Computed values

Sr2CuO2Br in R-3m was studied in r2SCAN meta-GGA, where its volume per atom equals 22.3 Å^3/atom. Experimentally, it has a volume of 22.21 Å³/atom (diffraction).
Ru2Os10B15 in No. 63 was studied in r2SCAN meta-GGA, where its formation energy per atom equals -0.29 eV per atom.